DFT results

Task: estimate the SevenNet-l3i5 (machine-learned potential) result for the V-Zn-Cd-Ga compound VZnCd2Ga3 (space group C2/m, monoclinic).
Answer: volume 18.2 Å³ per atom

Task: estimate the PBEsol result for PuCsCO5 (space group P63/mmc, hexagonal).
Answer: volume 16.7 Å³ per atom

Task: estimate the MACE-MPA-0 (machine-learned potential) result for ordered Nb0.5Ta1.5C (space group C2/m, monoclinic) (+3% (001) biaxial strain).
Answer: volume 14.3 Å³ per atom

Task: estimate the MACE-MPA-0 (machine-learned potential) result for BaPdZn3 (space group Pm-3m) (at 4 GPa).
Answer: volume 22.9 Å³ per atom

Task: estimate the PBEsol result for InAl5As3P3 (space group P3m1) (at 3 GPa).
Answer: volume 21.6 Å³ per atom

Q: What does r2SCAN+D3(BJ)-ATM give for C8H8O2Te2 (space group P-1, triclinic) (+0.5% (001) biaxial strain)?
A: The volume is 11.8 Å³ per atom.

Task: estimate the PBEsol result for Tl2LaAcTe3Se (space group Cm, monoclinic) (Cm atomic arrangement with 50% mixed pairs).
Answer: volume 36.2 Å³ per atom

Task: estimate the PBEsol result for the U-Co-Ni-Pb compound UCo2Ni2Pb (space group Imm2, orthorhombic).
Answer: volume 14.1 Å³ per atom

Q: What does HSE06 give for K6OSe2 (space group P-3m1, trigonal)?
A: The volume is 29.1 Å³ per atom.

Task: estimate the N12 result for IrBaGeO6 (space group P312, trigonal).
Answer: volume 14.4 Å³ per atom

Q: What does MACE-MPA-0 (machine-learned potential) give for the tin oxide Sn3O (space group R32, rhombohedral) (remark: doubtful: it relaxed to a cell whose proportions differ from the given one's by over 8%)?
A: The volume is 24.0 Å³ per atom.

Q: What does r2SCAN+D3(BJ)-ATM+SOC give for CIN (space group R3m) (at 1 GPa)?
A: The volume is 23.5 Å³ per atom.

In the lab, LaPt3 (Pm-3m) shows a volume of 16.91 Å³/atom (diffraction).
Task: estimate the r2SCAN result for the La-Pt compound LaPt3 (space group Pm-3m, cubic).
Answer: volume 18.7 Å³ per atom

Q: What does HISS give for the W-Ru-Ti compound W3Ru4Ti (space group I4/mmm, tetragonal)?
A: The volume is 14.5 Å³ per atom.

Task: estimate the MACE-MPA-0 (machine-learned potential) result for Ni8As2P (space group C2/m, monoclinic) (+1.6% (001) biaxial strain).
Answer: volume 11.8 Å³ per atom

Q: What does PET-OMat-S (machine-learned potential) give for AgBC4N4 (space group P-43m, cubic) (+0.8% (001) biaxial strain)?
A: The volume is 19.2 Å³ per atom.

Task: estimate the HSE06 result for Cr2SrKRbO8 (space group R3m, rhombohedral) (+3% (0001) biaxial strain).
Answer: volume 16.5 Å³ per atom

Q: What does r2SCAN+rVV10 give for AlCu11 (space group C2/m)?
A: The volume is 11.5 Å³ per atom.

Experimentally, Cu3Pd (Pm-3m) has a volume of 12.56 Å³/atom (diffraction).
Task: estimate the r2SCAN result for L12 Cu3Pd (space group Pm-3m, cubic).
Answer: volume 12.4 Å³ per atom

Task: estimate the r2SCAN result for the cobalt nickel silicide CoNi3Si4 (space group Pmc21, orthorhombic) (-4.5% (001) biaxial strain).
Answer: volume 11.2 Å³ per atom

Task: estimate the r2SCAN result for SbAl4N2As3 (space group I-4m2, tetragonal).
Answer: volume 17.9 Å³ per atom

As measured, unstrained LiH3O2 (C2/m) has a volume of 7.59 Å³/atom (diffraction).
Task: estimate the PET-OMat-S+D3(BJ) (machine-learned potential) result for LiH3O2 (space group C2/m, monoclinic) (-0.75% (001) biaxial strain).
Answer: volume 7.4 Å³ per atom

Task: estimate the r2SCAN result for the barium gallium antimonide Ba2GaSb2 (space group Cmc21, orthorhombic).
Answer: volume 38.7 Å³ per atom

Q: What does PET-OMat-S (machine-learned potential) give for the Li-Cu-Ag-Zn compound LiCuAg3Zn4 (space group Imm2, orthorhombic)?
A: The volume is 15.3 Å³ per atom.

In experiments on unstrained TaV2 (Fd-3m), the volume is 15.29 Å³/atom (diffraction).
Task: estimate the PET-OMat-S (machine-learned potential) result for the Ta-V compound TaV2 (space group Cmmm, orthorhombic) ([100] axis strained uniaxially by +1.6%).
Answer: volume 15.2 Å³ per atom

Task: estimate the PBEsol result for the strontium zinc oxide Sr4ZnO5 (space group I4, tetragonal).
Answer: volume 15.6 Å³ per atom

Q: What does r2SCAN give for ordered In0.25Ga0.75N (space group R3m, rhombohedral)?
A: The volume is 12.4 Å³ per atom.

Task: estimate the PET-OMAD-S+D3(BJ) (machine-learned potential) result for Bi7SbSe12 (space group Pm, monoclinic).
Answer: volume 25.7 Å³ per atom

Measurements on SrO (Fm-3m) at ambient pressure find a volume of 17.19 Å³/atom (298 K, diffraction).
Task: estimate the HSE06 result for SrO (space group Pm-3m) (at 20 GPa).
Answer: volume 13.0 Å³ per atom

Task: estimate the PBEsol result for Al2SSe2 (space group I41md, tetragonal).
Answer: volume 26.8 Å³ per atom

Task: estimate the TM result for the niobium antimonide NbSb (space group P213, cubic).
Answer: volume 19.6 Å³ per atom

Q: What does MACE-MPA-0 (machine-learned potential) give for BaSeP2O8 (space group C2/m, monoclinic) (-3% (001) biaxial strain)?
A: The volume is 14.0 Å³ per atom.